## tetragonal CuGaO2 in I-42d
DFT-r2SCAN results
N(E) within ~0.2 eV of EF: 0.516 states/eV per atom
total energy with respect to the P63/mmc structure: 176.5 meV atom⁻¹

## cubic NbIr3 in Pm-3m, +3% axial strain in the [111] direction
DFT-HSE06 results
N(E) within ~0.2 eV of EF: 0.246 states/eV per atom
average band velocity magnitude at EF: 8.017 10⁵ m/s
energy relative to the unstrained structure: 25.95 meV atom⁻¹
uniaxial stress σ (positive in tension): 18.45 GPa

## orthorhombic In2Te in Cmcm
DFT-PBEsol results
N(E) within ~0.2 eV of EF: 0.404 states/eV per atom

## cubic Cu3In in Pm-3m, in the unit cell of Ag3In
DFT (LDA) results
N(E) within ~0.2 eV of EF: 0.345 states/eV per atom
average band velocity magnitude at EF: 10.46 10⁵ m/s

## rhombohedral ordered BaGa0.5Al0.5 in R3m, biaxially strained by +4.5% in the (0001) plane
SCAN results
N(E) within ~0.2 eV of EF: 0.592 states/eV per atom

## cubic Cu2As in Fm-3m, in the unit cell of Rh2As
DFT-HSE06 results
N(E) within ~0.2 eV of EF: 0.322 states/eV per atom
average band velocity magnitude at EF: 9.687 10⁵ m/s

## tetragonal Fe2Ni3Cu in P4/mmm
PBEsol+SOC results
N(E) within ~0.2 eV of EF: 0.729 states/eV per atom
highest spin moment of any atom: 2.513 Bohr magnetons
maximum magnitude of the site-projected orbital moment: 0.053 Bohr magnetons

## tetragonal ScHfAl in P4/nmm, in the unit cell of ScHfSn
DFT-HSE06 results
N(E) within ~0.2 eV of EF: 0.688 states/eV per atom

## tetragonal ScZr2MgN in P4/mmm, biaxially strained by +0.8% in the (001) plane
rSCAN results
N(E) within ~0.2 eV of EF: 0.451 states/eV per atom
energy relative to the unstrained structure: 1.957 meV atom⁻¹
mean biaxial stress (tension positive): 2.171 GPa

## tetragonal HfPdGe2 in P4/mmm
DFT-HSE06 results
N(E) within ~0.2 eV of EF: 0.439 states/eV per atom
average band velocity magnitude at EF: 6.239 10⁵ m/s
elastic tensor component C11: 147.4 GPa
elastic tensor component C12: 149.3 GPa
elastic tensor component C13: 107.6 GPa
elastic tensor component C33: 194.8 GPa

## PdAuIn in Imma
rVV10 results
N(E) within ~0.2 eV of EF: 0.259 states/eV per atom

## TaIrRhNi in Pmmm, on the lattice of HfIrRhNi
HSEsol results
N(E) within ~0.2 eV of EF: 0.186 states/eV per atom
spin polarization near the Fermi level: -44.62 %
highest spin moment of any atom: 0.768 Bohr magnetons

## orthorhombic Cu3Ge, biaxially strained by -0.75% in the (001) plane
DFT-PBEsol results
N(E) within ~0.2 eV of EF: 0.281 states/eV per atom
energy relative to the unstrained structure: 0.893 meV atom⁻¹
mean biaxial stress (tension positive): -1.437 GPa

## cubic CrCu3 in Fm-3m
MS-PBEl results
remark: not the ground state
N(E) within ~0.2 eV of EF: 0.420 states/eV per atom
average band velocity magnitude at EF: 6.315 10⁵ m/s
spin polarization near the Fermi level: -6.27 %
highest spin moment of any atom: 3.475 Bohr magnetons

## cubic LiAu2Si in Fm-3m
DFT-PBEsol results
N(E) within ~0.2 eV of EF: 0.260 states/eV per atom
average band velocity magnitude at EF: 9.760 10⁵ m/s
modulus of rigidity (Hill average): 27.58 GPa
aggregate Young's modulus Y (VRH): 76.38 GPa
elastic tensor component C11: 124.1 GPa
elastic tensor component C12: 103.7 GPa

## cubic ScMnNiPt in F-43m
rMS-RPBEl results
N(E) within ~0.2 eV of EF: 0.634 states/eV per atom
average band velocity magnitude at EF: 5.238 10⁵ m/s
spin polarization near the Fermi level: -19.08 %
highest spin moment of any atom: 4.038 Bohr magnetons

## L10 FePt
optB88-vdW results
N(E) within ~0.2 eV of EF: 0.676 states/eV per atom
average band velocity magnitude at EF: 4.938 10⁵ m/s
spin polarization near the Fermi level: -40.29 %
highest spin moment of any atom: 2.871 Bohr magnetons
expt.: ordered moment = 2.8 μB (for Fe, by neutron diffraction, on a bulk sample)

## orthorhombic HfIrCu in Cmcm, biaxially strained by -0.75% in the (010) plane
DFT-PBEsol results
N(E) within ~0.2 eV of EF: 0.543 states/eV per atom
energy relative to the unstrained structure: 1.608 meV atom⁻¹
mean biaxial stress (tension positive): -2.281 GPa

## cubic NbCo2Zn in Fm-3m, biaxially strained by +1.2% in the (001) plane
DFT-HSE06 results
N(E) within ~0.2 eV of EF: 0.368 states/eV per atom
spin polarization near the Fermi level: -41.26 %
highest spin moment of any atom: 1.884 Bohr magnetons

## hexagonal Ga2Sb in P63/mmc, uniaxial ε_[0001] = +2.4%, ε⊥ = 0
SCAN results
N(E) within ~0.2 eV of EF: 0.407 states/eV per atom
uniaxial stress σ (positive in tension): 1.314 GPa

## orthorhombic Fe2Pd4CuPt in Cmmm, at p = 12 GPa
DFT-r2SCAN results
N(E) within ~0.2 eV of EF: 0.489 states/eV per atom
spin polarization near the Fermi level: -36.81 %
highest spin moment of any atom: 3.479 Bohr magnetons

## orthorhombic Cu2GeTe3 in Imm2
optB86b-vdW results
N(E) within ~0.2 eV of EF: 0.180 states/eV per atom

## cubic NiAlGe in F-43m, at p = 16 GPa
r2SCAN+SOC results
N(E) within ~0.2 eV of EF: 0.304 states/eV per atom
average band velocity magnitude at EF: 9.558 10⁵ m/s

## cubic La7Zn in Fm-3m
mBEEF results
remark: doubtful
N(E) within ~0.2 eV of EF: 1.033 states/eV per atom